We ran HSE06 on Sc2InGaN4 (P4mm) and found that its volume is 11.3 Å³/atom.
We ran SOGGA on Rh$_{2}$Cd$_{3}$AuZn$_{6}$ (I4mm) and found that its volume is 15.3 Å³/atom.
When ZnGa2SiN4 (Pmm2) is calculated with r2SCAN, the volume is 10.9 Å³/atom.
When CoIr$_{3}$Ni (Cm) is calculated with PET-OMat-S (machine-learned potential), the volume is 13.1 Å³/atom.
When Al3NSb2 (I-4m2) is calculated with HSE06, the volume is 20.9 Å³/atom.
When NbFeAs (F$\bar{4}$3m) is calculated with PET-OMat-S+D3(BJ) (machine-learned potential), the volume is 15.0 Å³/atom.
When CdHgZn$_{2}$Se$_{4}$ (Cm) (under uniaxial strain of +2% in the [100] direction) is calculated with PET-MAD-S 1.6+D3(BJ) (machine-learned potential), the volume is 25.6 Å³/atom.
We ran r2SCAN on SrAgF$_{4}$ (I4/mcm) and found that its volume is 15.4 Å³/atom.
We ran GFN1-xTB (tight binding) on PbSi$_{7}$ (P3m1) and found that its volume is 24.1 Å³/atom.
When Mg2GaSi (Amm2) (-1.5% uniaxial strain along [100]) is calculated with PBEsol, the volume is 18.9 Å³/atom.
When CaCdO2 (Pnma) is calculated with PBEsol, the volume is 13.4 Å³/atom.
When BaCa$_{3}$Ge$_{8}$ (R32) is calculated with HISS, the volume is 24.6 Å³/atom.
We ran HSE06 on W10CuAg (Immm) and found that its volume is 15.8 Å³/atom.
We ran PBEsol on Zn4Se3Te (I-42m) and found that its volume is 23.7 Å³/atom.
When TaMo$_{7}$ (Im$\bar{3}$m) is calculated with EAM (force field), the volume is 15.8 Å³/atom.
We ran r2SCAN on In$_{4}$As$_{3}$P (Cm) and found that its volume is 27.8 Å³/atom.
We ran MS-B86bl on RuCoNiAl$_{3}$ (P4mm) (biaxially strained by -1% in the (001) plane) and found that its volume is 12.1 Å³/atom.
When BaPd$_{2}$P$_{4}$ (I4/mmm) is calculated with WC, the volume is 19.7 Å³/atom.
As measured, TiS2 (P-3m1) has a volume of 18.96 Å³/atom (diffraction). We ran LDA on 1T-titanium disulfide (P$\bar{3}$m1) and found that its volume is 17.3 Å³/atom.
We ran mBEEF on NaBiSeTe (R3m) and found that its volume is 29.7 Å³/atom.
We ran HSE06 on CaScTaPt$_{2}$ (I$\bar{4}$m2) and found that its volume is 21.6 Å³/atom.
We ran MS-B86bl on Pb$_{2}$SnF$_{8}$ (C2/m) and found that its volume is 17.8 Å³/atom.
When Ba$_{3}$Hf$_{2}$PbO$_{9}$ (P$\bar{3}$m1) is calculated with r2SCAN, the volume is 14.9 Å³/atom.
We ran PBEsol on Na2AgTlBr3Cl3 (P1) and found that its volume is 26.8 Å³/atom.